Computed values

## Ca<sub>2</sub>SnO<sub>4</sub>(010) [Pbam] on a CaO(100) [Fm-3m] substrate
r²SCAN+rVV10 results
interfacial work of separation: 1.83 J m-2
smallest cross-interface atomic separation: 2.12 Å
interface dipole: 2.47 eV

## VN(100) [Fm-3m] on a Cu(100) [Fm-3m] substrate
r²SCAN+rVV10 results
interfacial work of separation: 1.73 J m-2
smallest cross-interface atomic separation: 2.06 Å
contact potential difference: -0.791 eV

## wurtzite-derived Mg<sub>2</sub>PN<sub>3</sub>
HSE06 hybrid DFT results
calculated bandgap energy: 5.06 eV
expt.: band gap 5.0 eV (powder, diffuse reflectance)

## Pmc21 AlGaN2(100) [wurtzite (11-20)] on C2/c NdNbO4(010)
r²SCAN+rVV10 with HSE06 band edges results
remark: 4f levels left out
valence band offset of AlGaN<sub>2</sub> with respect to NdNbO<sub>4</sub>: 1.52 eV
conduction band offset of AlGaN<sub>2</sub> with respect to NdNbO<sub>4</sub>: 0.720 eV

## Ge<sub>2</sub>Sb<sub>2</sub>Te<sub>5</sub>(0001) [P-3m1] on a BaGeF<sub>6</sub>(11-20) [R-3m] substrate
r²SCAN+rVV10 results
interfacial work of separation: 0.208 J m-2
smallest cross-interface atomic separation: 3.09 Å
interface dipole: -0.0704 eV

## NiTe<sub>2</sub>–ML GaTe interface
r²SCAN+rVV10 with HSE06 band edges results
remark: this method failed a lab check: a barrier's change between two contacts, against spectra
E<sub>c</sub> − E<sub>F</sub> at the interface: 0.898 eV
E<sub>F</sub> − E<sub>v</sub> at the interface: 1.22 eV

## PtAs<sub>2</sub>(110) [Pa-3]/Bi<sub>2</sub>O<sub>2</sub>Se(103) [I4/mmm] heterojunction
r²SCAN+rVV10 with HSE06 band edges results
valence band offset of PtAs<sub>2</sub> with respect to Bi<sub>2</sub>O<sub>2</sub>Se: 0.499 eV
conduction band offset of PtAs<sub>2</sub> with respect to Bi<sub>2</sub>O<sub>2</sub>Se: 0.266 eV

## In(101) [I4/mmm] on a Hf<sub>2</sub>Te(100) [C2/m] substrate, lattice match 3
r²SCAN+rVV10 results
interfacial work of separation: 1.40 J m-2
smallest cross-interface atomic separation: 3.06 Å
contact potential difference: -0.0841 eV

## Fm-3m Pd(111) on I41/amd YVO4(100)
r²SCAN+rVV10 with HSE06 band edges results
remark: this method failed a lab check: a barrier's change between two metals on one substrate
E<sub>c</sub> − E<sub>F</sub> at the interface: 0.776 eV
E<sub>F</sub> − E<sub>v</sub> at the interface: 3.68 eV

## Fm-3m Pb(110) on Pnna BiTaO4(010)
r²SCAN+rVV10 results
smallest cross-interface atomic separation: 2.28 Å
interface dipole: 1.06 eV

## Mo(110) on LiCl(001)
r²SCAN+rVV10 results
equilibrium interfacial distance d<sub>0</sub>: 2.72 Å

## Fdd2 Sr3As4(110) on I4/m Ba2CaWO6(001)
r²SCAN+rVV10 results
interfacial work of separation: 0.954 J m-2
smallest cross-interface atomic separation: 2.43 Å
interface dipole: 0.858 eV

## BaCu<sub>2</sub>O<sub>2</sub>(001) [I4<sub>1</sub>/amd]/BaTiO<sub>3</sub>(100) [P4mm] heterojunction
r²SCAN+rVV10 with HSE06 band edges results
valence band offset of BaCu<sub>2</sub>O<sub>2</sub> with respect to BaTiO<sub>3</sub>: 0.971 eV
conduction band offset of BaCu<sub>2</sub>O<sub>2</sub> with respect to BaTiO<sub>3</sub>: 0.271 eV

## Ga<sub>2</sub>AsP(100) [P-4m2] [zincblende (110)]/ScAl<sub>3</sub>N<sub>4</sub>(010) [Cm] [wurtzite (11-20)] heterojunction
r²SCAN+rVV10 with HSE06 band edges results
valence band offset of Ga<sub>2</sub>AsP with respect to ScAl<sub>3</sub>N<sub>4</sub>: 1.97 eV
conduction band offset of Ga<sub>2</sub>AsP with respect to ScAl<sub>3</sub>N<sub>4</sub>: -1.31 eV

## AuSn(10-11) [P6<sub>3</sub>/mmc] on a CaO<sub>2</sub>(001) [I4/mmm] substrate
r²SCAN+rVV10 results
remark: this method failed a lab check: work of separation
interfacial work of separation: 1.64 J m-2

## WS<sub>2</sub>(0001) [P6<sub>3</sub>/mmc] on a GaAs(111)B [F-43m] substrate, lattice match 2
r²SCAN+rVV10 results
interfacial work of separation: 0.369 J m-2
smallest cross-interface atomic separation: 2.46 Å
interface dipole: -0.440 eV

## WB<sub>2</sub>(0001) [P6<sub>3</sub>/mmc]/SrTe(100) [Fm-3m] interface
r²SCAN+rVV10 with HSE06 band edges results
remark: this method failed a lab check: a barrier's change between two metals on one substrate
E<sub>c</sub> − E<sub>F</sub> at the interface: 0.186 eV
E<sub>F</sub> − E<sub>v</sub> at the interface: 2.01 eV

## SrTiO<sub>3</sub>(100) [Pm-3m]/KF(100) [Fm-3m] heterojunction
r²SCAN+rVV10 with HSE06 band edges results
valence band offset of SrTiO<sub>3</sub> with respect to KF: 3.11 eV
conduction band offset of SrTiO<sub>3</sub> with respect to KF: -1.95 eV

## Ag(100) [Fm-3m] on a SrS(100) [Fm-3m] substrate
r²SCAN+rVV10 results
smallest cross-interface atomic separation: 2.79 Å
interface dipole: 1.54 eV

## GaN/In<sub>0.3125</sub>Al<sub>0.25</sub>Ga<sub>0.4375</sub>N interface, strained to GaN (10−10)
HSE06+SOC results
conduction band offset of In<sub>0.3125</sub>Al<sub>0.25</sub>Ga<sub>0.4375</sub>N with respect to GaN: -0.514 eV
calculated energy gap of GaN: 3.22 eV
calculated energy gap of In<sub>0.3125</sub>Al<sub>0.25</sub>Ga<sub>0.4375</sub>N: 2.66 eV

## Lu(0001) [P6<sub>3</sub>/mmc]/C(100) [Fd-3m] interface
r²SCAN+rVV10 with HSE06 band edges results
remark: this method failed a lab check: a barrier's change between two metals on one substrate
E<sub>c</sub> − E<sub>F</sub> at the interface: 4.11 eV
E<sub>F</sub> − E<sub>v</sub> at the interface: 1.20 eV

## RbO(011) [Immm]/AgAlTe<sub>2</sub>(101) [I-42d] heterojunction, lattice match 3
r²SCAN+rVV10 with HSE06 band edges results
valence band offset of RbO with respect to AgAlTe<sub>2</sub>: 0.612 eV
conduction band offset of RbO with respect to AgAlTe<sub>2</sub>: 2.15 eV

## Au(100) [Fm-3m] on a BP(100) [F-43m] substrate
r²SCAN+rVV10 results
smallest cross-interface atomic separation: 2.20 Å
interface dipole: -0.159 eV

## SrTiO<sub>3</sub>(100) [Pm-3m]/Y<sub>2</sub>MoO<sub>6</sub>(100) [C2/c] heterojunction
r²SCAN+rVV10 with HSE06 band edges results
valence band offset of SrTiO<sub>3</sub> with respect to Y<sub>2</sub>MoO<sub>6</sub>: -0.0463 eV
conduction band offset of SrTiO<sub>3</sub> with respect to Y<sub>2</sub>MoO<sub>6</sub>: -0.0420 eV